Simulation summary

We ran vdW-DF2 on yttrium aluminum garnet (YAG) and found that its elastic stiffness constant C$_{33}$ is 292 GPa, its elastic stiffness constant C$_{44}$ is 105 GPa and its elastic stiffness constant C$_{66}$ is 105 GPa. Experimentally, it has a C44 of 115 GPa (garnet, single crystal, 298 K).
When orthorhombic lead chloride (geometry: r2SCAN-rVV10) is calculated with HISS, the theoretical min. direct gap is 5.40 eV. In experiments on PbCl2 (Pnma), the band gap is 4.86 eV (orthorhombic, 5 K, from n=1 and n=2 excitons, assumed hydrogenic, exciton series).
We ran r2SCAN, corrected for spin-orbit coupling on Sm2Mn3Sb4S12 (C2/m) and found that its formation enthalpy is -1.0 eV per atom.
We ran revTPSS on ErAu2 (I4/mmm) and found that its formation enthalpy is -0.8 eV per atom.
We ran DFT-HSE06 on alpha-PdSn$_2$ and found that its cell parameter a is 6.550 Å and its cell parameter along the c axis is 24.258 Å. When it is measured, a = 6.492, c = 24.363 Å (tetragonal, powder XRD).
We ran DFT-PBE on FeB-type TiSi (Pnma) and found that its average volume per atom is 15 Å³ per atom.
We ran vdW-DF-cx on neighborite (sodium magnesium fluoride) and found that its elastic stiffness constant C$_{33}$ is 117 GPa, its elastic stiffness constant C$_{44}$ is 39.3 GPa and its elastic stiffness constant C$_{66}$ is 44.3 GPa.
We ran HSEsol on o-lithium borohydride and found that its formation enthalpy is -0.4 eV per atom. Measurements on it find a formation enthalpy of -45.6 kcal/mol, or -0.33 eV/atom (298 K).
We ran DFT (LDA) on α-strontium metatantalate and found that its cell parameter a is 10.945 Å, its unit cell dimension b is 7.552 Å and its cell parameter along the c axis is 5.520 Å. Experiment gives SrTa2O6 (Pnma) a = 11.013, b = 7.632, c = 5.621 Å (diffraction, on the paper's own axes).
When Na$_2$CdGe$_2$S$_6$ (No. 9) is calculated with HSE06+D3, the formation enthalpy is -0.8 eV per atom.
We ran DFT-r2SCAN on tetragonal yttrium phosphate and found that its theoretical min. direct gap is 6.81 eV. Experiment gives it an optical gap of 8.55 eV (powder, 7 K, exciton peak in VUV luminescence excitation spectrum).
We ran optB88-vdW on cubic perovskite potassium manganese fluoride (No. 221) and found that its spin magnetic moment μ$_S$ on the manganese atom is 4.11 Bohr magnetons. Measurements on KMnF3 (Pm-3m) find an ordered moment of 5.1 μB (perovskite, for Mn, neutron diffraction).
We ran HSEsol on orthorhombic GeS2 (Fdd2) (remark: it relaxed far from the starting structure) and found that its average volume per atom is 27 Å³ per atom. In experiments on it, the volume is 24.82 Å³/atom (diffraction).
When calcite-type FeBO3 (R-3c) is calculated with vdW-DF-cx (remark: without LO-TO splitting), the highest optical phonon frequency at Γ is 1161 cm⁻¹.
We ran DFT-r2SCAN on niobium pentafluoride (No. 12) and found that its formation enthalpy is -3.4 eV per atom. Measurements on it find a formation enthalpy of -1814 kJ/mol (MoF5 type).
We ran evGW0 on orthorhombic strontium zirconate (No. 62) (geometry optimized with r2SCAN) and found that its theoretical min. direct gap is 6.21 eV.
We ran RPBE on Tl2Hg3Se4 (C2/c) (remark: it relaxed far from the starting structure) and found that its cell parameter a is 13.921 Å, its unit cell dimension b is 6.932 Å, its cell parameter along the c axis is 18.029 Å and its angle β between lattice vectors a and c is 112.55 deg.
We ran LAK on LiGdF4 (I41/a) and found that its formation enthalpy is -4.1 eV per atom.
We ran optB86b-vdW on baddeleyite (zirconia) and found that its bulk modulus K is 163 GPa. Experiment gives it a bulk modulus of 210 GPa (ZrO2 type, 7-coordinated).
When Mn2SiO4 (Pnma) is calculated with HSEsol, the spin magnetic moment μ$_S$ on the manganese atom is 4.23 Bohr magnetons. Measurements on Mn2SiO4 (Pnma) find an ordered moment of 5 μB (orthorhombic, for Mn, 4.2 K).
We ran optB88-vdW on L21 Co$_2$TiGa and found that its formation enthalpy is -0.5 eV per atom. Measurements on it find a formation enthalpy of -217 kJ/mol (give or take 0.027, at 298 K, by direct synthesis calorimetry).
We ran revPBE on tetragonal CsPb$_2$Br$_5$ and found that its shear modulus of a randomly oriented polycrystal is 3.47 GPa, its E (polycrystalline average) is 8.88 GPa, its ν$_{iso}$ is 0.281, its elastic stiffness constant C$_{11}$ is 11.9 GPa, its elastic stiffness constant C$_{12}$ is 9.9 GPa and its elastic stiffness constant C$_{13}$ is 2.5 GPa.
When Ca2Mg5Si8O22(OH)2 (C2/m) is calculated with revPBE+D3, the formation enthalpy is -2.7 eV per atom. In the lab, it shows a formation enthalpy of -12302 kJ/mol (tremolite, 298 K, mostly phase equilibria).
When 3C-SiC (F-43m) is calculated with DFT-PBEsol, the shear modulus of a randomly oriented polycrystal is 187 GPa, the E (polycrystalline average) is 437 GPa, the ν$_{iso}$ is 0.171, the elastic stiffness constant C$_{11}$ is 390 GPa, the elastic stiffness constant C$_{12}$ is 138 GPa and the elastic stiffness constant C$_{13}$ is 138 GPa. Measurements on it find a shear modulus of 192 GPa (zinc blende (3C, beta), quoted earlier experiment), a Young's modulus of 400 GPa (β, ceramic), a Poisson's ratio of 0.14 (3C (β)), a C11 of 390 GPa (cubic) and a C12 of 142 GPa (cubic).